DFT results

Compound & Space group & System & experimental value & Theory & Remark & Theoretical bandgap [eV] \\
\hline
AgBP2S6 & C2 & ultrathin sheet, number of layers: 3 & - & r2SCAN+rVV10 & - & 1.39 \\
cristobalite-type GeO2 & P41212 & - & GeO2 (rutile, P42/mnm): band gap = 4.6 eV & HSE06@PBE & - & 5.08 \\
Sr2AgO4(001) & I4/mmm & 6.2 Å thick film & - & vdW-DF & - & 0.00 \\
Zn2CdS3 & Cmc21 & - & - & DFT (PBE) & - & 1.66 \\
La3YO4I4 & I4mm & - & - & vdW-DF-cx & - & 3.28 \\
Ni3Bi4(001) & C2/m & 5.5 Å thick film & - & DFT (LDA) & - & 0.00 \\
NbAsP & - & thin film exposing the (100) face, film thickness ~8 Å, plane indexed on the ordered lattice, Ge replacing the outermost As atoms & - & DFT (LDA) & - & 0.00 \\
SrZrO2(11-20) & R3m & 5.5 Å thick film & - & hybrid DFT (HSE06) & - & 0.30 \\
CuPt-ordered GaP0.5As0.5 & - & - & GaP0.5As0.5 (alloy, F-43m): band gap = 2.0 eV (300 K) & HSE06@PBE & - & 1.78 \\
CdSe & - & (10-10) film, about 11 Å thick, with Te for the outermost Se & - & hybrid DFT (HSE06) & - & 1.58 \\
AgAuF4 & I4/mcm & - & - & DFT (PBEsol) & doubtful & 0.94 \\
Sr2PdO3(001) & Immm & 12.7 Å thick film & - & HSE06@PBE & - & 2.03 \\